DFT results

When LaAuAl3 in I4mm (at 6 GPa) is calculated with LDA, the density of states within about 0.2 eV of the Fermi energy is 0.238 states/eV per atom.

We ran PBE+D3(BJ) on SnZrHfS6 in No. 156 and found that its atomic volume is 22.0 Å3/atom.

We ran PBE+U on BiCr2Ba5O10 in No. 139 and found that its atomic volume is 16.3 Å3/atom.

When mercury telluride in No. 216 is calculated with PBE, the atomic volume is 37.2 Å3/atom. In experiments on it, the volume is 33.70 Å³/atom (diffraction).

When ordered W0.5Mo0.5S2 in No. 51 (same cell size and shape as WMoSe4) is calculated with HSE06@PBE, the computed direct band gap is 1.888 eV. Experimentally, unstrained W0.5Mo0.5S2 (alloy, P63/mmc) has a smallest direct gap of 1.86 eV (300 K, A exciton transition energy, exciton binding not added).

When NiNa2O2 in No. 139 is calculated with PBE, the atomic volume is 19.6 Å3/atom. Experimentally, NiNa2O2 (Cmc21) has a volume of 11.84 Å³/atom (diffraction).

We ran MACE-MPA-0 (machine-learned potential) on Hg3STe2 in I-4m2 and found that its atomic volume is 33.6 Å3/atom.

When Ga4N2PAs in Imm2 is calculated with LDA, the atomic volume is 19.1 Å3/atom.

We ran MACE-MPA-0 (machine-learned potential) on CrMoCN in Cm and found that its elastic-constant Debye temperature TD is 541.8 K.

We ran PBEsol on γ-silicon nitride in No. 227 (under biaxial strain of +2.4% in the (001) plane, other dimensions fixed) and found that its strain energy Es is 20.06 meV atom⁻¹ and its avg. in-plane stress (+ = tension) is 15.54 GPa.

We ran LDA on ordered HfGe0.5Si0.5O4 in No. 82 (pressurized to 6 GPa) and found that its computed band gap is 4.51 eV.

We ran PBEsol on Pd5La in No. 191 and found that its computed band gap is 0.00 eV.

When InMo3Se3 in No. 176 is calculated with LDA, the wavenumber of the lowest-lying optical phonon at the Brillouin zone centre (negative if imaginary) is 41.17 1/cm.

When ordered Zr0.5Hf0.5N in No. 187 (same cell size and shape as ZrTiN2) is calculated with PBEsol, the density of states within about 0.2 eV of the Fermi energy is 0.228 states/eV per atom.

We ran PBEsol on ZrN in P63/mmc (+1.5% uniaxial strain along [11-20], other dimensions held) (remark: doubtful) and found that its mean Fermi speed is 4.707 10⁵ m/s.

When ordered GaP0.5As0.25Sb0.25 in No. 25 (-2% (100) biaxial strain) is calculated with PBE, the lattice parameter a is 4.104 Å, the unit-cell parameter b is 7.961 Å, the c is 5.620 Å, the ρ is 4.861 g/cm3, the average nearest-neighbor distance is 2.428 Å and the smallest first-neighbour distance of phosphorus is 2.389 Å.

When a sheet of W3MoS8 (+2% uniaxial strain in its plane, at right angles to a shortest lattice vector, other dimensions held) is calculated with PBEsol, the valence band maximum below the vacuum level is 5.83 eV.

When NbTiO4 in Pmn21 is calculated with LAK (remark: doubtful), the density of states within about 0.4 eV of the Fermi energy is 0.401 states/eV per atom.

When TiCrCN in No. 123 (uniaxially strained by -3% along [100], zero transverse strain) is calculated with LDA (remark: not the ground state), the average nearest-neighbor distance is 2.027 Å, the smallest first-neighbour distance of carbon is 2.027 Å and the longest C–X distance (X = first-shell neighbor) is 2.050 Å.

We ran PET-MAD-S 1.6+D3(BJ) (machine-learned potential) on half-Heusler PtTiGe (+0.8% (001) biaxial strain) and found that its strain energy Es is 1.370 meV atom⁻¹ and its avg. in-plane stress (+ = tension) is 1.635 GPa.

When Ga2AlN3 in P63mc is calculated with PBEsol, the atomic volume is 11.1 Å3/atom.

We ran PBE on SnHf4O10 in No. 12 (remark: doubtful) and found that its reciprocal of the direction-averaged inverse hole effective mass is 0.894 m_0.

When KLaRu2O6 in P4/mmm is calculated with vdW-DF-cx, the density of states within about 0.2 eV of the Fermi energy is 0.732 states/eV per atom.

When lanthanum tantalate in No. 13 (sheared by +4.5% between the [001] and [010] axes) is calculated with PET-OMat-S (machine-learned potential), the strain energy Es is 5.631 meV atom⁻¹ and the shear stress is 2.861 GPa.